First-principles data

1. triclinic Sc7AgB24O48 in P1: r2SCAN meta-GGA average volume per atom 11.4 Å³/atom
2. cubic CuTb32Po31 in Pm-3m: r²SCAN+rVV10 average volume per atom 31.3 Å³/atom
3. chalcopyrite MgSiSb2: r²SCAN+rVV10 average volume per atom 29.9 Å³/atom
4. triclinic Hg7PtAs16 in P-1: r²SCAN+rVV10 average volume per atom 22.9 Å³/atom
5. tetragonal Al2Ir3Ti in P4/mmm: r2SCAN meta-GGA average volume per atom 13.9 Å³/atom
6. tetragonal MoTi4Te4 in I4/m, nonmagnetic calculation: r2SCAN meta-GGA average volume per atom 21.9 Å³/atom
7. tetragonal SnPd6SbTe in I4mm: r2SCAN meta-GGA average volume per atom 18.8 Å³/atom
8. ZnNiAl4O8 in F-43m: r²SCAN+U average volume per atom 9.4 Å³/atom
9. monoclinic Ge5Te6 in C2: r2SCAN meta-GGA average volume per atom 31.3 Å³/atom
10. NaCN2H in Pbcm: r²SCAN+rVV10 average volume per atom 11.2 Å³/atom; vs observed: volume = 11.86 Å³/atom (diffraction)
11. tetragonal In3AgAs2Se2 in P-4m2: HSE06 hybrid DFT average volume per atom 28.4 Å³/atom
12. tetragonal TaCu2AgS4 in P-42m: HSE06 hybrid DFT average volume per atom 23.9 Å³/atom
13. tetragonal PdCo2 in I4/mmm: r2SCAN meta-GGA average volume per atom 12.3 Å³/atom
14. orthorhombic GaRh5Hf2 in Pbam: r2SCAN meta-GGA average volume per atom 15.0 Å³/atom
15. galenobismutite (Bi2PbS4): r2SCAN meta-GGA average volume per atom 26.1 Å³/atom; vs observed: volume = 25.19 Å³/atom (diffraction)
16. orthorhombic Pt3Sb2 in Ibam: r2SCAN meta-GGA average volume per atom 19.3 Å³/atom
17. PdF3 in P321: r2SCAN meta-GGA average volume per atom 14.2 Å³/atom; vs observed: volume = 13.03 Å³/atom (diffraction)
18. tetragonal Cd2Hg in I4/mmm: r²SCAN+rVV10 average volume per atom 22.1 Å³/atom
19. tetragonal RuBaP in P4/nmm: r2SCAN meta-GGA average volume per atom 27.4 Å³/atom
20. hexagonal Cu17Sc2 in P6_3/mmc: r2SCAN meta-GGA average volume per atom 12.9 Å³/atom
21. ThSe in Fm-3m: r2SCAN meta-GGA average volume per atom 26.2 Å³/atom; vs observed: volume = 25.19 Å³/atom (diffraction)
22. orthorhombic VCa3N3 in Cmcm: r2SCAN meta-GGA average volume per atom 15.8 Å³/atom; vs observed: volume = 16.02 Å³/atom (diffraction)
23. monoclinic Zn2La2O5 in C2/c: r2SCAN meta-GGA average volume per atom 14.3 Å³/atom
24. monoclinic FeB2O4 in C2/c: r2SCAN meta-GGA average volume per atom 7.9 Å³/atom